PBE+D3 run on β-Si₃N₄ [P6₃/m, No. 176], (0001) plane strained biaxially by -2% finished: calculated band gap = 3.85 eV; vs lab value: unstrained Si3N4 (amorphous): band gap 5.0 eV (stoichiometric)
GGA-PBE run on ordered MnS₀.₅Te₀.₅ [Pm, No. 6], uniaxial strain ∥ [100]: +1.5% finished: calculated band gap = 0.21 eV
HSE06@PBE run on ordered Cs₀.₅Na₀.₅Cl [R3̄m, No. 166], (0001) plane strained biaxially by +3% finished: calculated band gap = 5.75 eV
HSE06@PBE run on Ga₂AlSbAs₂ [Cm, No. 8], +2% equibiaxial strain in (001), other strain components zero finished: calculated band gap = 1.00 eV
GGA-PBEsol run on MnVC₂ [P6̄m2, No. 187], under uniaxial strain of -3% in the [0001] direction, other dimensions fixed finished: calculated band gap = 0.00 eV
GW (G0W0 from PBE) run on ordered GeS₀.₅Se₀.₅ [P2₁/m, No. 11] finished: calculated band gap = 1.23 eV; vs lab value: GeS0.5Se0.5 (alloy, Pnma): band gap 1.38 eV (polarised absorption and photoreflectance)
GGA-PBEsol run on Sr₂RuNbO₆ [I4/m, No. 87], (001) plane strained biaxially by +0.8% finished: calculated band gap = 0.00 eV
LDA run on La₄MgOS₆ [P6₃mc, No. 186], uniaxial strain ∥ [0001]: +2% finished: calculated band gap = 2.76 eV
HSE06@PBE run on Ba₂BiTaO₆ [Pmm2, No. 25], (001) plane strained biaxially by +3% finished: calculated band gap = 3.06 eV; vs lab value: Ba2BiTaO6 (R-3): band gap 3.2 eV (film, 40 nm, optical absorption)
HSE06@PBE run on WMo3Te8 [Pmm2], -1.6% biaxial strain in the (010) plane finished: calculated band gap = 1.06 eV
HSE06@PBE run on ordered CdS₀.₁₂₅Se₀.₈₇₅ [Pm, No. 6] finished: calculated band gap = 1.57 eV
LDA (VWN) run on LiLaSnP2 [Pmmm] finished: calculated band gap = 0.00 eV
GGA-PBE run on cubic SnTiO3 [Pm-3m] finished: calculated band gap = 1.11 eV; vs lab value: SnTiO3 (R-3): band gap 1.82 eV (powder, diffuse reflectance)
PBE+D3(BJ) run on 2H-SnS₂ [P3̄m1, No. 164] finished: calculated band gap = 1.23 eV; vs lab value: band gap 2.31 eV
HSE06@PBE run on InAl₄BN₆ [P3m1, No. 156] finished: calculated band gap = 2.28 eV
HSE06@PBE run on cubic KBH₄ [F4̄3m, No. 216], uniaxial strain ∥ [110]: -2% finished: calculated band gap = 7.39 eV
r²SCAN run on Fe₂PtCo [Pmm2, No. 25] finished: calculated band gap = 0.00 eV
PBE0@PBE run on CsPbSnI₅ [Fmmm, No. 69], under uniaxial strain of +1% in the [010] direction, other dimensions fixed finished: calculated band gap = 3.10 eV
r2SCAN+D3(BJ) run on MgZn₂Se₃ [P3m1, No. 156] finished: calculated band gap = 2.28 eV
GGA-PBEsol run on ordered Sn₀.₄₃₇₅Si₀.₅₆₂₅ [R3m, No. 160], -4.5% equibiaxial strain in (0001), other strain components zero finished: calculated band gap = 0.00 eV
rev-vdW-DF2 run on MoNbVSi₆ [P2, No. 3] finished: calculated band gap = 0.00 eV
HSE06@PBE run on ordered Ba₀.₇₅Sr₀.₂₅O [Pm3̄m, No. 221], uniaxial strain ∥ [001]: +3% finished: calculated band gap = 3.56 eV
HSE06@PBE run on GeTe [P6₃/mmc, No. 194], cell parameters taken from SnTe finished: calculated band gap = 1.09 eV; vs lab value: unstrained GeTe (R3m): optical gap 0.8 eV (crystalline, approximate absorption edge, probably Burstein-shifted above the true gap)
GGA-PBEsol run on LaRh₃Ga₂ [P6/mmm, No. 191], (0001) plane strained biaxially by -1% finished: calculated band gap = 0.00 eV